DFT results

When hexagonal VMo3Se8 (P-6m2) is calculated with LDA, the total magnetic moment per atom is 0.04 μB/atom. We ran PBEsol on tetragonal Ni2PtMnW2 (P4mm) ((100) plane strained biaxially by +0.8%) and found that its total magnetic moment per atom is 0.00 μB/atom. We ran PBEsol+SOC on tetragonal Mn2KS2 (I4/mmm) (remark: doubtful: the result may owe much to the strain of another method's geometry) and found that its total magnetic moment per atom is 0.67 μB/atom. We ran LDA on Rh2CoPtAl4 (R-3m) (-2% biaxial strain in the (0001) plane) and found that its total magnetic moment per atom is 0.07 μB/atom. When tetragonal InPd2Mn (I4/mmm) is calculated with PBEsol, the total magnetic moment per atom is 1.03 μB/atom. When monoclinic Mn2FeS4 (C2/m) is calculated with PBEsol, the total magnetic moment per atom is 0.27 μB/atom. When trigonal Co3Os2Ge (P-3m1) is calculated with LDA, the total magnetic moment per atom is 0.06 μB/atom. When CrRuFeGa (F-43m) (on the lattice of CrRuFeAl) is calculated with LAK, the total magnetic moment per atom is 0.91 μB/atom. We ran LDA on calcite-type MnCO3 ([0001] axis strained uniaxially by -1%) and found that its total magnetic moment per atom is 0.00 μB/atom. We ran HSE06 on Rb2NiF4 (I4/mmm) (spins parallel) and found that its total magnetic moment per atom is 0.29 μB/atom. We ran LDA on rhombohedral BiFeO3 (R3c) and found that its total magnetic moment per atom is 0.00 μB/atom. Experiment gives BiFeO3 (perovskite) a saturation moment per atom of 0.01 μB (in a saturating field, 5 K, weak ferromagnetism of canted antiferromagnet, epitaxial film, SQUID magnetometry). When tetragonal NiPt6Fe (P4/mmm) is calculated with SCAN, the total magnetic moment per atom is 0.78 μB/atom. We ran r2SCAN on orthorhombic Ni6Co2FeMn3 (Pmm2) ((001) plane strained biaxially by +2%) (remark: doubtful: it relaxed to a cell whose proportions differ from the given one's by over 8%) and found that its total magnetic moment per atom is 1.84 μB/atom. We ran HSE06 on tetragonal ZnPd4Co (P4/mmm) (P = 6 GPa) and found that its total magnetic moment per atom is 0.48 μB/atom. We ran AM05 on tetragonal Ni5Pt2Fe7 (P4/mmm) and found that its total magnetic moment per atom is 1.62 μB/atom. When cubic GaCoPdHf (F-43m) is calculated with r2SCAN, the total magnetic moment per atom is 0.45 μB/atom. When Ni3In (P63/mmc) (at 4 GPa) is calculated with LDA, the total magnetic moment per atom is 0.08 μB/atom. When FeCl4 (I-42m) is calculated with SOGGA11, the total magnetic moment per atom is 0.80 μB/atom. When cubic MoMnBa2O6 (Fm-3m) (P = 10 GPa) is calculated with OFR2 (remark: doubtful), the total magnetic moment per atom is 0.10 μB/atom. When L12 FePd3 (Pm-3m) (spins ferromagnetic) is calculated with HSE06, the total magnetic moment per atom is 1.16 μB/atom. Experiment gives FePd3 (Pm-3m) a saturation moment per atom of 1.09 μB (experimental moment per formula unit). We ran PBEsol on orthorhombic GaFe4V3 (Pmmm) and found that its total magnetic moment per atom is 0.16 μB/atom. We ran HSE06 on trigonal MnS2 (P-3m1) ((0001) plane strained biaxially by +2.4%) and found that its total magnetic moment per atom is 1.00 μB/atom. We ran PBEsol on triclinic MnCuO2 (P-1) ((001) plane strained biaxially by +2%) and found that its total magnetic moment per atom is 0.00 μB/atom. We ran OFR2 on tetragonal Co6MoNb (P4/mmm) and found that its total magnetic moment per atom is 0.51 μB/atom.